Simulation summary

compound & symmetry & method & cell volume per atom [Å^3/atom] & measured \\
\hline
CdSnBiSb & I212121 & DFT (PBEsol) & 35.8 & - \\
NdScO3 & Pnma & rigid-ion Morse (force field) & 13.0 & volume 12.91 Å³/atom (diffraction) \\
Co3TlInO8 & Cm & PET-OMat-S (machine-learned potential) & 11.1 & - \\
FeNiGe & P-62m & DFT (r2SCAN) & 12.6 & - \\
HfZrTi2Cu4Si8 & I4mm & DFT (PBEsol) & 14.2 & - \\
Ba2SrAg & R3m & r²SCAN+D3(BJ)-ATM & 51.6 & - \\
CoNi2Cu & R-3m & EAM (force field) & 11.2 & - \\
Mg4Ag3Ga & P4/mmm & r²SCAN+rVV10 & 17.9 & - \\
IrPS3Se & C2/m & rVV10 & 21.4 & - \\
TiRh2Sn & Immm & HSE12 & 15.2 & - \\
Sc2InN3 & I4/mmm & DFT (r2SCAN) & 11.8 & - \\
CoCu8 & I4/mmm & DFT (PBEsol) & 11.2 & - \\
β-CuCNS & R3m & DFT (PBEsol) & 16.6 & CuCNS (Pbca): volume 16.53 Å³/atom (diffraction) \\
Sc4Co6InGa & P-3m1 & SOGGA & 14.2 & - \\
AgCu4 & C2/m & DFT (PBEsol) & 12.4 & - \\
LuAlC & P21/m & DFT (PBEsol) & 15.0 & - \\
Mg4IrPtAl2 & P-6m2 & DFT (PBEsol) & 17.5 & - \\
Fr4HfTe4 & Fmm2 & DFT (r2SCAN) & 53.9 & - \\
Cu3In2 & P-3m1 & DFT (r2SCAN) & 16.6 & - \\
LiAgCuPS4 & Aem2 & DFT (PBEsol) & 18.9 & - \\
ordered Sc0.5Al0.5N & P4/nmm & DFT (PBEsol) & 9.9 & - \\
Ag4Al3 & R3m & PET-OMAD-S (machine-learned potential) & 16.3 & - \\
In4Ga2SbP5 & C2 & PET-OMAD-S (machine-learned potential) & 24.9 & - \\
AlGeO3 & P-31m & DFT (r2SCAN) & 11.6 & - \\